Computed values

In the lab, SnPS3 (P21/c) shows a volume of 22.66 Å³/atom (diffraction). DFT (LDA) predicts that SnPS3 in R-3 has a volume of 22.5 Å³ per atom. r²SCAN+SOC predicts that ZnIn2S2Se2 in P1 (at 6 GPa) has a volume of 22.9 Å³ per atom. PET-OMAD-S (machine-learned potential) predicts that Cd2AsBr in I-42d has a volume of 30.5 Å³ per atom. DFT-r2SCAN predicts that ScInCO in R-3m has a volume of 14.0 Å³ per atom. DFT-r2SCAN gives Li2AlIrO4 in P2/m (-2% biaxial strain in the (100) plane) a volume of 8.7 Å³ per atom. In the lab, unstrained WO3 (P21/c) shows a volume of 13.24 Å³/atom (diffraction). WC gives the tungsten oxide WO3 in P-42_1m (-1.5% isotropic strain within the (001) plane) a volume of 13.9 Å³ per atom. DFT-HSE06 predicts that the Mg-Y-Sc compound Mg3Y2Sc in P4/mmm has a volume of 26.3 Å³ per atom. WC predicts that infinite-layer SrCuO2 has a volume of 13.0 Å³ per atom. OFR2 gives Ta2BP in P6_3/mmc a volume of 13.9 Å³ per atom. DFT-HSE06 predicts that the indium gallium nitride InGaN2 in P3m1 (ε_[0001] = -3%, uniaxial) has a volume of 13.2 Å³ per atom. PET-OMAD-S+D3(BJ) (machine-learned potential) predicts that the potassium sodium copper selenide KNaCu2Se2 in P-3m1 has a volume of 19.9 Å³ per atom. HSE06+D3(BJ) predicts that Tl2Ga2Se3Te in R3m has a volume of 27.5 Å³ per atom. PET-MAD-S 1.6 (machine-learned potential) predicts that Ba6S5Te in C2/m has a volume of 34.7 Å³ per atom. DFT-r2SCAN predicts that Pb4Cd2Se5Te in P-3m1 (+0.75% isotropic strain within the (0001) plane) has a volume of 28.3 Å³ per atom. PBEsol+D3(BJ) predicts that Rb2PI5 in I4mm has a volume of 39.5 Å³ per atom. r²SCAN+rVV10+SOC gives the Ba-Ca-Pb compound BaCa3Pb8 in R32 a volume of 36.3 Å³ per atom. Experimentally, unstrained TiCu (P4/nmm) has a volume of 14.22 Å³/atom (diffraction). SevenNet-l3i5 (machine-learned potential) predicts that γ-TiCu in P4/nmm (+1.5% isotropic strain within the (110) plane) has a volume of 14.6 Å³ per atom. In the lab, unstrained RuB2 (Pmmn) shows a volume of 8.97 Å³/atom (diffraction). DFT (LDA) predicts that ReB2-type RuB2 in P6_3/mmc (ε_[0001] = +1%, uniaxial) has a volume of 8.6 Å³ per atom. DFT-HSE06 predicts that LaGeAl3 in I4mm has a volume of 20.7 Å³ per atom. Experiment gives SrTiO3 (Pm-3m) a volume of 11.91 Å³/atom (diffraction). DFT-PBEsol predicts that the strontium titanium oxide SrTiO3 in R-3 has a volume of 13.0 Å³ per atom. When PtGe (Pnma) is measured, the volume is 16.14 Å³/atom (diffraction). TM predicts that MnP-type PtGe in Pnma has a volume of 16.1 Å³ per atom. r²SCANh gives SiSn in P3m1 a volume of 27.0 Å³ per atom. DFT-r2SCAN gives La2Br4ICl in Amm2 (under 2 GPa) a volume of 30.2 Å³ per atom. Experimentally, FePt (P4/mmm) at ambient pressure has a volume of 13.70 Å³/atom (diffraction). DFT-PBEsol predicts that L10 FePt in P4/mmm (at 3 GPa) has a volume of 13.2 Å³ per atom. DFT-HSE06 gives the Ti-Mn-Pd compound Ti3Mn2Pd in P4/mmm a volume of 13.8 Å³ per atom. DFT-PBEsol gives Ba3Bi4O9 in R32 a volume of 19.1 Å³ per atom. Experimentally, LaCrO3 (R-3c) has a volume of 11.79 Å³/atom (diffraction). DFT-PBEsol gives the lanthanum chromium oxide LaCrO3 in R-3c (remark: not the ground state) a volume of 11.5 Å³ per atom. DFT-PBEsol predicts that the yttrium cobalt platinum boride Y2CoPtB in P4/mmm (-1.5% isotropic strain within the (110) plane) has a volume of 17.6 Å³ per atom. optPBE-vdW predicts that SrPb5Te6 in C2/m has a volume of 36.4 Å³ per atom. DFT (LDA) predicts that CuAu-ordered GaAlAs2 (under 8 GPa) has a volume of 20.5 Å³ per atom. DFT-HSE06 gives Cs2Sn2Cl5I in Amm2 (+1% isotropic strain within the (001) plane) a volume of 39.1 Å³ per atom. DFT-r2SCAN predicts that the W-Pt compound WPt2 in I4/mmm has a volume of 15.5 Å³ per atom.